How well do first-principles methods describe LiSr2(CN2)I3 (Fd-3m)?

Volume: calculated: r2SCAN 25.01 Å³/atom | lab: 24.54 Å³/atom (293 K, diffraction)